First-principles data

Hg5Cu (P4/mmm) | DFT-PBEsol | N(E) within ~0.2 eV of E_F: 0.337 states/eV per atom
Ba2TiTaO6 (Fm-3m) | rMS-RPBEl | cell volume per atom: 13.6 Å^3/atom
ZrS2Br2 (C2/m) | HSE06+D3 (remark: without LO-TO splitting) | highest Γ-point phonon frequency: 576 cm-1
MgRh2 (Fd-3m) | PET-OMat-S (machine-learned potential) | incompressibility: 156 GPa
BaTl2Se4 (Cccm) | rev-vdW-DF2 | formation enthalpy: -0.74 eV atom⁻¹
Ta2Nb2CN (P-3m1) | hybrid DFT (HSE06) | cell volume per atom: 13.6 Å^3/atom
CsK3H4O4 (P1) | DFT (r2SCAN) | cell volume per atom: 15.1 Å^3/atom
Y3MoRu4 (P4/mmm) | hybrid DFT (HSE06) | cell volume per atom: 18.0 Å^3/atom
Be4Te3O (Amm2) | mBJ (remark: doubtful: so small a gap may close between the k-points) | lowest photon energy hν with α ≥ 10 μm⁻¹: 3.530 eV | reflectivity at 589 nm: 22.03 % | real part of the complex refractive index at 589 nm: 2.765 | absorption index k at 589 nm: 0.097 | real part of the complex refractive index at 193 nm: 2.245 | absorption index k at 193 nm: 2.395
Si (Cmcm) | rVV10 | N(E) within ~0.2 eV of E_F: 0.401 states/eV per atom | avg. Fermi velocity v_F: 14.31 10⁵ m/s
L12 Mn3Pt (Pm-3m), +1.2% [110] uniaxial strain | hybrid DFT (HSE06) | cell volume per atom: 16.2 Å^3/atom; vs measured: unstrained Mn3Pt (Pm-3m): volume = 14.08 Å³/atom (diffraction)
ScZn2 (Cmmm) | BEEF-vdW | cell volume per atom: 17.8 Å^3/atom
Sc4HfTiIr6 (C2/m) | DFT (r2SCAN) | ρ: 13.10 g/cc | average nearest-neighbor distance: 2.741 Å | cell parameter a: 8.817 Å | lattice parameter b: 6.813 Å | c: 6.939 Å | conventional unit cell angle β: 108.5 degrees
AgSn2 (Pnnm) | DFT (r2SCAN) | N(E) within ~0.2 eV of E_F: 0.386 states/eV per atom
TiMo2GaC2 (P6_3/mmc) | DFT (LDA) | formation enthalpy: -0.54 eV atom⁻¹
Ti3In (I4/mmm), -1% uniaxial strain along [001] | DFT (r2SCAN) | lowest ω_opt(Γ) (< 0 if imaginary): 136.8 cm-1